Formula; Space group; Case; Method; Result; experiment
Cu2ZnSnS4; I-4; -1.6% biaxial strain in the (001) plane; MACE-MPA-0 (machine-learned potential); volume 20 Å³/atom; unstrained Cu2ZnSnS4 (I-4): volume 20.02 Å³/atom (293 K, diffraction)
Zn2MgSe3; P3m1; -; LDA; theoretical band gap 1.7 eV; -